## YCu [Cmcm], on the lattice of YAu
r²SCAN results
near-Fermi-level density of states (DOS, window half-width ≈ 0.2 eV): 0.803 states/eV per atom
Fermi-surface average of v_F: 3.173 10⁵ m/s
G_H: 11.80 GPa
E_VRH: 32.39 GPa
Voigt-Reuss-Hill Poisson ratio ν_VRH: 0.372
polycrystalline longitudinal elastic wave velocity v_l: 3.303 km/s
measured: unstrained YCu (Pm-3m): Poisson's ratio 0.3 (from measured elastic constants)

## Mn2IrNi3Ga2 [P-4m2]
r²SCAN results
near-Fermi-level density of states (DOS, window half-width ≈ 0.2 eV): 0.376 states/eV per atom
spin polarization ratio near the Fermi energy: -14.30 %
largest atomic spin magnetic moment: 3.721 μ_B

## CaCu₂O₃ [Cmmm, #65]
GGA-PBEsol results
near-Fermi-level density of states (DOS, window half-width ≈ 0.2 eV): 0.332 states/eV per atom

## A15 Mo3Si [Pm-3n]
rSCAN results
remark: doubtful
near-Fermi-level density of states (DOS, window half-width ≈ 0.2 eV): 0.475 states/eV per atom

## hexagonal Sb₂Te, [11-20], [1-100] shear strain component = +3%
LDA results
near-Fermi-level density of states (DOS, window half-width ≈ 0.2 eV): 0.075 states/eV per atom

## BaZrAs₂ [P6₃/mmc, #194], (10-10)-plane biaxial strain: +1%
GGA-PBEsol results
near-Fermi-level density of states (DOS, window half-width ≈ 0.2 eV): 0.209 states/eV per atom
total energy per atom referenced to zero strain: 1.827 meV/atom
mean in-plane stress (negative in compression): 1.153 GPa

## ordered CdW₀.₅Mo₀.₅N₂ [P-6m2, #187]
GGA-PBEsol results
near-Fermi-level density of states (DOS, window half-width ≈ 0.2 eV): 0.137 states/eV per atom

## Mo2IrO6 [P-3m1], at 10 GPa
SCAN results
remark: not the ground state
near-Fermi-level density of states (DOS, window half-width ≈ 0.2 eV): 0.188 states/eV per atom
spin polarization ratio near the Fermi energy: -21.97 %
largest atomic spin magnetic moment: 1.756 μ_B

## Mg4Pt2PdCu [R-3m]
HISS results
near-Fermi-level density of states (DOS, window half-width ≈ 0.2 eV): 0.260 states/eV per atom

## U₂Zr [P6/mmm, #191]
rMS-RPBEl results
near-Fermi-level density of states (DOS, window half-width ≈ 0.2 eV): 1.943 states/eV per atom
Fermi-surface average of v_F: 2.094 10⁵ m/s

## NbAu₇ [Fm-3m, #225]
WC results
remark: doubtful: a missing or small moment may come from starting with too little spin, or none
near-Fermi-level density of states (DOS, window half-width ≈ 0.2 eV): 1.146 states/eV per atom

## Sr2Ti2Sb2OF2 [I4/mmm], -1% biaxial strain in the (001) plane
r²SCAN results
near-Fermi-level density of states (DOS, window half-width ≈ 0.2 eV): 0.400 states/eV per atom
total energy per atom referenced to zero strain: 2.343 meV/atom
mean in-plane stress (negative in compression): -1.732 GPa